Computed values

Hf3Ge2 (space group P4/mbm) by DFT-PBEsol => volume 18.3 Å³ per atom
Sc6Zn6SnPb2 (space group C2/m), P = 6 GPa by MACE-MPA-0 (machine-learned potential) => volume 18.5 Å³ per atom
La2AgAuSn4 (space group Amm2) by SG4 => volume 24.8 Å³ per atom
Ba2ZnAl (space group Imm2) by DFT-HSE06 => volume 33.3 Å³ per atom
HfNbC2 (space group P4/mmm) by DFT (LDA) => volume 11.4 Å³ per atom
Cs2IrF6 (space group Fm-3m) by CHGNet 0.3.0 (machine-learned potential) => volume 21.9 Å³ per atom [lab value: Cs2IrF6 (P-3m1): volume 18.78 Å³/atom (296 K, diffraction)]
Sn4GeSi3 (space group P3m1), at 2 GPa by GFN1-xTB (tight binding) => volume 26.0 Å³ per atom
zinc-blende AlAs (space group F-43m), -1% biaxial strain parallel to (001) by PET-OMat-S (machine-learned potential) => volume 23.3 Å³ per atom [lab value: unstrained AlAs (F-43m): volume 22.67 Å³/atom (diffraction)]
Tl2WBr6 (space group Fm-3m), -2% biaxial strain parallel to (111) by DFT-HSE06 (remark: doubtful: the cell isn't fully relaxed) => volume 32.2 Å³ per atom
K2SnHfSe4 (space group P2/m), P2/m ordering, 46% unlike pairs by DFT-r2SCAN => volume 28.2 Å³ per atom
In4NP2As (space group Pmm2), Pmm2 ordering, 29% unlike pairs by DFT-PBEsol => volume 23.1 Å³ per atom
CaFe2B2 (space group I4/mmm), at 2 GPa by DFT-PBEsol => volume 12.4 Å³ per atom